Simulation summary

Crystal	Symmetry	Case	Theory	Remark	Volume [A^3/atom]	experiment
Rh₅Ge	C2/m, #12	external pressure of 9 GPa	DFT-r2SCAN	-	13	-
GeSi₄C₂	R3m, #160	-	DFT-HSE06	-	14	-
ZnCuAl4O8	F-43m	at 2 GPa	SevenNet-0 (machine-learned potential)	-	10	-
Pt7Co	I4/mmm	-	MEAM (force field)	not the ground state	15	-
C₁₄H₄S₁₂	P1̄, #2	-	rVV10	-	15	volume 15.67 Å³/atom (292 K, diffraction)
PbIn₂SnO₆	R3̄, #148	-	DFT-r2SCAN	-	16	-
LaPtGe₂	Cmcm, #63	+1.2% strain applied along the [010] axis	DFT-r2SCAN	-	21	-
MgTi₃Ru₄	R3̄m, #166	(0001) plane strained biaxially by +2%	DFT-PBEsol	-	14	-
CeLi₂In	Fm3̄m, #225	-	AM05	-	21	-
Au₅Ag₄Sb	P3m1, #156	-	SOGGA	-	19	-
ZrSnSi₂O₈	I4̄, #82	(001) plane strained biaxially by -3%	rigid-ion Morse (force field)	-	10	-
FeNi₅	C2/m, #12	-	MACE-MPA-0 (machine-learned potential)	-	11	-
NaAgCdSeS	P3m1	+3% uniaxial strain along [1-100]	DFT-r2SCAN	-	23	-
Cs₅AuO₂Te	P4/mmm, #123	-	DFT-HSE06	-	39	-
Cd₅ZnSe₅Te	P3, #143	-	Stillinger-Weber (force field)	-	28	-
CuNbSe₃	C2/m, #12	-	MACE-MPA-0 (machine-learned potential)	-	24	-